First-principles data

[r²SCAN+rVV10] tetragonal O1 Sc2 Te2 (space group I4/mmm): net magnetic moment = 0.0 μB per atom
[HSE06+D3] orthorhombic F2 O1 Sn2 (space group Amm2): net magnetic moment = 0.0 μB per atom
[r²SCAN+U] BiMnO3 (space group C2/c): net magnetic moment = 0.8 μB per atom [measured: saturation moment per atom = 0.784 μB (monoclinic distorted perovskite, magnetization)]
[DFT (PBE)] cubic In4 Sc1 Y3 (space group Im3̄m): net magnetic moment = 0.0 μB per atom
[DFT (r2SCAN)] Mn2CoZnC (space group P4/mmm): net magnetic moment = 1.6 μB per atom
[r²SCAN+rVV10] monoclinic Au1 Br2 Ir1 Te1 (space group C2/m): net magnetic moment = 0.0 μB per atom
[DFT (r2SCAN)] monoclinic H4 Mg1 Ta2 (space group C2/m): net magnetic moment = 0.0 μB per atom
[DFT (r2SCAN)] triclinic Ba2 F7 Lu1 (space group P1̄): net magnetic moment = 0.0 μB per atom
[r²SCAN+U] tetragonal Co1 Ni1 O2 (space group P4/mmm): net magnetic moment = 0.0 μB per atom
[r²SCAN+rVV10] tetragonal Ag2 Hg1 Si1 Te4 (space group I4̄2m): net magnetic moment = 0.0 μB per atom
[optB86b-vdW] Ba2SbI (space group R-3m): net magnetic moment = 0.0 μB per atom
[r²SCAN+rVV10] orthorhombic H1 Lu1 Te1 (space group Pnma): net magnetic moment = 0.0 μB per atom
[r²SCAN+U] tetragonal Ca3 Cd1 Cr8 O16 (space group P4̄m2): net magnetic moment = 0.9 μB per atom
[DFT (r2SCAN)] AgMn2FeSe4 (space group I-4): net magnetic moment = 0.6 μB per atom
[DFT (r2SCAN)] tetragonal Fe1 Ti1 (space group P4mm) (remark: the magnetic order is undecided): net magnetic moment = 0.4 μB per atom
[r²SCAN+U] orthorhombic Cr1 F6 K1 Ni1 (space group Imma): net magnetic moment = 0.1 μB per atom